Calculated properties

Co1 Ni3 Pt4 Si8 in Pm (uniaxially strained by +0.8% along [001]) was studied in GGA-PBE, where its lattice parameter a equals 5.385 Å, its unit-cell edge length b equals 3.458 Å, its c lattice constant equals 11.82 Å, its density equals 9.354 g/cc, its mean nearest-neighbor separation equals 2.348 Å and its shortest Ni–neighbor distance in the first coordination shell equals 2.254 Å.
ordered NaCl0.6Br0.4 in Immm was studied in HSE06@PBE, where its calculated minimum direct band gap equals 5.489 eV.
O2 Ti1 in Pnma ((001)-plane biaxial strain: -1.5%) was studied in LDA, where its calculated minimum direct band gap equals 3.163 eV. Experiment gives unstrained O2 Ti1 (anatase, I41/amd) a smallest direct gap of 3.5 eV.
Within GGA-PBEsol, N2 Si1 Zn1 in P3m1 (uniaxially strained by +1.6% along [1-100]) is found to have a lowest zone-center optical phonon frequency (negative if imaginary) of 160.9 cm-1.
Within GGA-PBE, Al2V3Mo3 in Pmm2 is found to have a density of states within about 0.2 eV of the Fermi energy of 1.012 states/eV per atom.
Co1 N1 O2 Sr1 in P4/mmm (uniaxially strained by +2.4% along [110]) was studied in GGA-PBEsol, where its lattice parameter a equals 4.031 Å, its c lattice constant equals 3.425 Å, its density equals 5.749 g/cc, its mean nearest-neighbor separation equals 2.020 Å, its shortest Co–neighbor distance in the first coordination shell equals 1.712 Å and its longest center-to-vertex distance in the Co coordination polyhedron equals 1.712 Å.
Within GGA-PBEsol, ZnMn2Se4 in Fd-3m (+1.5% uniaxial strain along [001], other dimensions held) is found to have a density of states within about 0.4 eV of the Fermi energy of 0.497 states/eV per atom, a near-E_F spin polarization of 34.77 %, a largest atomic spin magnetic moment of 3.590 μ_B, an energy difference ΔE with respect to the unstrained lattice of 0.485 meV per atom and a uniaxial normal stress (compression negative) of 0.995 GPa.
Within LDA, In4 N1 Sb3 in P-43m is found to have a density of states within about 0.2 eV of the Fermi energy of 0.446 states/eV per atom.
Mn1 S2 Zn1 in Cm ((010)-plane biaxial strain: -2%) was studied in HSE, where its largest atomic spin magnetic moment equals 4.329 μ_B.
Within MACE-MPA-0 (machine-learned potential), Mg1 O2 in Fm-3m is found to have an atomic volume of 11 Å3/atom.
Co1 Ni3 Sn4 in P2/m was studied in r²SCAN, where its density of states within about 0.2 eV of the Fermi energy equals 0.521 states/eV per atom.
Within GGA-PBEsol, C2 Ta1 Zr1 in P4/mmm is found to have a density of states within about 0.2 eV of the Fermi energy of 0.283 states/eV per atom, an average electron speed at the Fermi level of 7.438 10⁵ m/s, a G_VRH of 212.2 GPa, a polycrystalline Young's modulus (Hill) of 511.6 GPa, a C11 of 547.9 GPa and a C12 of 196.9 GPa.
Within r²SCAN, C1 Nb1 S1 Sc1 in R3m (uniaxially strained by -2.4% along [0001]) is found to have an atomic volume of 14 Å3/atom.
C8 Hf1 Si7 in P3m1 was studied in GFN1-xTB (tight binding), where its directionally averaged hole effective mass (harmonic mean) equals 1.653 m₀.
Within HSE, Li1 Mn2 O3 in C2/c (remark: not the ground state) is found to have a magnetization M of 1.5 Bohr magnetons per atom.
In1 Te1 in I4/mcm was studied in r²SCAN, where its atomic volume equals 33 Å3/atom. In experiments on In1 Te1 (Fm-3m), the volume is 29.22 Å³/atom (diffraction).
Within TPSS, LiNbO3 in R3 (R3 order with 43% unlike pairs) is found to have a calculated energy band gap of 2.5 eV. Measurements on LiNbO3 (R3c) find an optical gap of 3.83 eV (optical absorption).
Re1 S1 Te1 in P-6m2 (under an applied pressure of 8 GPa) was studied in LDA, where its magnetization M equals 0.0 Bohr magnetons per atom.
Within PET-MAD-S 1.6+D3(BJ) (machine-learned potential), Ge1 Sc2 Se2 Te2 in Imm2 (-3% biaxial strain in (001), no Poisson relaxation) is found to have an energy difference ΔE with respect to the unstrained lattice of 24.78 meV per atom and a mean in-plane stress σ_∥ (positive = tensile) of -5.479 GPa.
Si2 Sr1 in P-3m1 was studied in GGA-PBE, where its density of states within about 0.2 eV of the Fermi energy equals 0.204 states/eV per atom, its G_VRH equals 33.59 GPa, its polycrystalline Young's modulus (Hill) equals 83.71 GPa, its C11 equals 121.9 GPa, its C12 equals 44.77 GPa and its C13 equals 29.56 GPa.
Ir1 Ru1 in P-6m2 ((0001)-plane biaxial strain: -2.4%) was studied in GGA-PBEsol, where its density of states within about 0.2 eV of the Fermi energy equals 0.928 states/eV per atom, its average electron speed at the Fermi level equals 5.532 10⁵ m/s and its mean in-plane stress σ_∥ (positive = tensile) equals -20.66 GPa.
CsCl-type CsI in Pm-3m (at 4 GPa) was studied in CHGNet 0.3.0 (machine-learned potential), where its atomic volume equals 41 Å3/atom. When CsI (Pm-3m) at ambient pressure is measured, the volume is 47.62 Å³/atom (diffraction).
Within HSE, B3 AlP ((001)-plane biaxial strain: +2.25%) is found to have a calculated minimum direct band gap of 3.684 eV. In the lab, unstrained AlP (F-43m) shows a smallest direct gap of 3.6 eV (298 K, at zone centre).
ordered In0.8Ga0.2As0.6Sb0.4 in Cm ((010)-plane biaxial strain: +1.6%) was studied in GGA-PBEsol, where its energy difference ΔE with respect to the unstrained lattice equals 4.618 meV per atom and its mean in-plane stress σ_∥ (positive = tensile) equals 1.578 GPa.
ordered In0.2Al0.8P in R3m was studied in GFN1-xTB (tight binding), where its C44 equals 29.10 GPa, its polycrystalline Poisson's ratio ν (Hill average) equals 0.294, its empirically predicted hardness H_V equals 4.996 GPa, its longitudinal wave velocity of the polycrystalline aggregate equals 6.374 km s⁻¹, its S-wave velocity of the polycrystalline material equals 3.444 km s⁻¹ and its Debye temperature from elastic constants equals 405.5 K.
ordered Cd0.25Zn0.75Te in P3m1 was studied in GGA-PBEsol, where its calculated minimum direct band gap equals 0.674 eV.
Within GGA-PBE, Ga2PSb in P3m1 is found to have a DOS(E_F) of 0.057 states/eV per atom.
Within LDA, ordered Ba0.5Sr0.5ZrO3 in Fm-3m is found to have a calculated minimum direct band gap of 3.250 eV.
ordered Hg0.5Zn0.5Se0.5Te0.5 in R3m was studied in SevenNet-l3i5 (machine-learned potential), where its formation energy from the elements equals -0.3 eV/atom.
Within r²SCAN, a 2D sheet of ordered Zr0.5Ti0.5SeTe (both in-plane lattice constants changed by +3%) is found to have a WF of 5.0 eV.
Within LDA, Mo2 Ta1 Te8 W1 in Pm is found to have a density of states within about 0.4 eV of the Fermi energy of 0.338 states/eV per atom.
Within GGA-PBE, KTaO3 in Pm-3m is found to have a bulk modulus B_0 of 187 GPa. Experimentally, it has a bulk modulus of 230 GPa.